At the TASK level, Mg3CdO4 in Pm-3m (at 1.5 GPa) shows a computed lowest direct band-gap energy E_dir of 5.220 eV.
Measurements on BaZrO3 (cubic perovskite, Pm-3m) at ambient pressure find a highest zone-centre phonon of 520 cm⁻¹ (ceramic, IR spectroscopy). At the PET-OMAD-S+D3(BJ) (machine-learned potential) level, barium zirconate in P4mm (at p = 8 GPa) (remark: without LO-TO splitting) shows a maximum zone-center phonon frequency (no LO-TO splitting) of 573 1/cm.